Simulation summary

Q: What does HSE06 hybrid DFT give for a (0001) film of EuHg3 (about 8 Å thick, with Y for the outermost Eu)?
A: The max. atomic spin moment m$_s$ is 7.096 Bohr magnetons.

Q: What does r2SCAN meta-GGA give for a 2D sheet of ReLi$_2$Br$_6$ [P$\bar{3}$1m] (1 layer) (remark: not the ground state)?
A: The max. atomic spin moment m$_s$ is 2.210 Bohr magnetons.

Q: What does HISS give for ZnMn2Te4 [I41/amd]?
A: The max. atomic spin moment m$_s$ is 4.502 Bohr magnetons.

Task: estimate the r2SCAN meta-GGA result for $\mathrm{Ti_{Ag}}$ in AlAgTe$_2$ [I$\bar{4}$2d] (1 in 8).
Answer: max. atomic spin moment m$_s$ 1.890 Bohr magnetons

Q: What does DFT (PBEsol) give for a vanadium substitutional on tin in SnTiBa$_2$O$_6$ [Fm$\bar{3}$m] (1 in 4) (remark: doubtful)?
A: The max. atomic spin moment m$_s$ is 0.614 Bohr magnetons.

Q: What does r2SCAN meta-GGA give for CoCNO$_2$H$_5$Cl$_2$ [C2/c]?
A: The max. atomic spin moment m$_s$ is 2.603 Bohr magnetons.

Q: What does HSE06 hybrid DFT give for CrSc$_2$F$_8$ [C2/m]?
A: The max. atomic spin moment m$_s$ is 3.312 Bohr magnetons.

Task: estimate the HSE06 hybrid DFT result for Ni substituting for Pd in LaPd2F8 [C2/m] (1 in 6).
Answer: max. atomic spin moment m$_s$ 1.774 Bohr magnetons

Task: estimate the DFT (PBEsol) result for the (001) surface of perovskite RhSmO$_3$ (5.3 Å film).
Answer: max. atomic spin moment m$_s$ 5.081 Bohr magnetons

Q: What does r2SCAN meta-GGA give for a vanadium substitutional on silicon (site 5 of 5) in 15R-SiC [R3m] (1 in 35) (remark: doubtful: the run may have ended in a false, metastable or unconverged electronic or spin state)?
A: The max. atomic spin moment m$_s$ is 0.839 Bohr magnetons.

Q: What does r2SCAN meta-GGA give for Mn$_2$SrSb$_2$ [P$\bar{3}$m1]?
A: The max. atomic spin moment m$_s$ is 4.381 Bohr magnetons.

Q: What does r2SCAN meta-GGA give for the (11$\bar{2}$0) surface of FeRuSrO$_6$ [P312] (5.0 Å film)?
A: The max. atomic spin moment m$_s$ is 2.915 Bohr magnetons.

Task: estimate the r2SCAN meta-GGA result for a 2D sheet of PdMnO$_4$ [C2/m] (2 layers) (remark: not the ground state).
Answer: max. atomic spin moment m$_s$ 2.711 Bohr magnetons

Task: estimate the HISS result for Cr$_3$W$_5$N$_8$ [P3m1].
Answer: max. atomic spin moment m$_s$ 2.145 Bohr magnetons

Q: What does mBEEF give for InMn2GaO6 [R3]?
A: The max. atomic spin moment m$_s$ is 4.388 Bohr magnetons.

Task: estimate the r2SCAN+D3(BJ)-ATM result for $\mathrm{Pt_{Na}}$ in BiAg$_2$NaBr$_6$ [R3] (1 in 4).
Answer: max. atomic spin moment m$_s$ 0.681 Bohr magnetons

Q: What does r2SCAN+rVV10 give for MnCs$_3$O$_3$ [P1]?
A: The max. atomic spin moment m$_s$ is 3.172 Bohr magnetons.

Q: What does r2SCAN meta-GGA give for the (001) surface of TaTiO$_4$ [P2$_1$/c] (10.1 Å film)?
A: The max. atomic spin moment m$_s$ is 0.684 Bohr magnetons.

Task: estimate the PBEsol+SOC result for CoSb$_2$O$_6$ [P$\bar{3}$1m] (remark: not the ground state).
Answer: max. atomic spin moment m$_s$ 2.623 Bohr magnetons and maximum absolute local orbital moment 0.167 Bohr magnetons
When CoSb2O6 (P42/mnm) is measured, the ordered moment is 3.3 μB (for Co, give or take 0.2, extrapolated to 0 K, by neutron diffraction).

Task: estimate the r2SCAN meta-GGA result for CuBa$_2$P$_2$O$_8$ [C2/m] (remark: not the ground state).
Answer: max. atomic spin moment m$_s$ 0.700 Bohr magnetons

Task: estimate the r2SCAN meta-GGA result for La2CoRhO6 [R-3].
Answer: max. atomic spin moment m$_s$ 2.803 Bohr magnetons

Task: estimate the r2SCAN+D3(BJ) result for Al substituting for Ti in TiSnS4 [P-3m1] (12.5% Al).
Answer: max. atomic spin moment m$_s$ 0.102 Bohr magnetons

Q: What does BEEF-vdW give for SnMn$_2$CaO$_6$ [R3]?
A: The max. atomic spin moment m$_s$ is 4.371 Bohr magnetons.

Task: estimate the r2SCAN meta-GGA result for $\mathrm{S_{Cl}}$ in a sheet of LiO$_2$Cl (1 in 8) (remark: doubtful: two programs disagree under PBEsol).
Answer: max. atomic spin moment m$_s$ 0.357 Bohr magnetons

Task: estimate the r2SCAN+D3(BJ)-ATM result for the (001) surface of GaMoO$_3$ [C2/c] (7.8 Å film) (remark: not the ground state; doubtful).
Answer: max. atomic spin moment m$_s$ 1.892 Bohr magnetons

Task: estimate the HSEsol result for AgMnSe2 [P-3m1].
Answer: max. atomic spin moment m$_s$ 4.368 Bohr magnetons

Q: What does DFT (PBEsol) give for WMnCu$_6$Se$_8$ [P$\bar{4}$m2]?
A: The max. atomic spin moment m$_s$ is 2.916 Bohr magnetons.

Q: What does HSE06 hybrid DFT give for V$_2$KCl$_6$ [P$\bar{3}$1m]?
A: The max. atomic spin moment m$_s$ is 2.316 Bohr magnetons.

Task: estimate the r2SCAN+rVV10 result for a nanosheet of CaCl4Mn [P2/m] (2 layers).
Answer: max. atomic spin moment m$_s$ 4.579 Bohr magnetons

Task: estimate the r2SCAN+rVV10 result for the (100) surface of BaMnAs2O8 [C2/m] (12.1 Å film) (remark: not the ground state).
Answer: max. atomic spin moment m$_s$ 2.588 Bohr magnetons

Q: What does r2SCAN meta-GGA give for $\mathrm{H_{O}}$ (site 4 of 6) in P$_2$WO$_8$ [P$\bar{1}$] (1 in 32) (remark: doubtful: differences from other cells or methods may come from unequal k-meshes, smearings or other settings)?
A: The max. atomic spin moment m$_s$ is 0.206 Bohr magnetons.

Q: What does N12 give for a 2D sheet of SnVHfS$_6$ [Cm] (1 layer)?
A: The max. atomic spin moment m$_s$ is 0.963 Bohr magnetons.